DFT results

compound & space group & system & method & remark & calculated band gap E_g [eV] & measured \\
\hline
rock salt tin telluride & - & +2.4% uniaxial strain along [110] & B3PW91 & doubtful: the run may have ended in a false, metastable or unconverged electronic or spin state & 0.00 & unstrained SnTe (Fm-3m): band gap 0.3 eV (0 K) \\
rhombohedral B2Al5As5Sb2 & R3m, no. 160 & - & DFT-LDA & - & 0.79 & - \\
tetragonal zirconia & - & +3% uniaxial strain along [110] & GW (G₀W₀@PBE) & - & 5.20 & unstrained ZrO2 (tetragonal, P42/nmc): band gap 5.8 eV \\
WMoSSe3 & P3m1 & -1% uniaxial strain along [11-20] & B3LYP & - & 1.67 & - \\
GeSi5N8 & Pm & - & HSE06@PBE & - & 5.50 & - \\
Mg2ZnS3 & P-3m1 & - & HSE & - & 2.62 & - \\
tetragonal ordered Mg0.2Zn0.8O & I-4m2, no. 119 & -3% biaxial strain in the (100) plane & DFT-LDA & - & 0.89 & Mg0.2Zn0.8O (wurtzite, P63mc): band gap 3.58 eV (film, 300 K, UV-Vis transmittance and reflectance) \\
NaNCO & R3m & - & DFT-LDA & - & 4.29 & - \\
fluorite calcium fluoride & - & +2.25% shear strain between [001] and [110] & HSEsol & - & 9.38 & unstrained CaF2 (Fm-3m): band gap 12.0 eV \\
berlinite AlPO4 & P3121 & - & GGA-PBE & - & 5.60 & AlPO4 (phase not stated): optical gap 8.1 eV \\
willemite-II silicon nitride & I-43d, no. 220 & -1% biaxial strain in the (001) plane & PBE0 & - & 6.26 & unstrained Si3N4 (amorphous): band gap 5.0 eV (298 K) \\
Bi2TeSe & P3m1 & -1% biaxial strain in the (0001) plane & HSE06@PBE & doubtful: the k-points may have missed a band edge, or a crossing of bands & 0.44 & - \\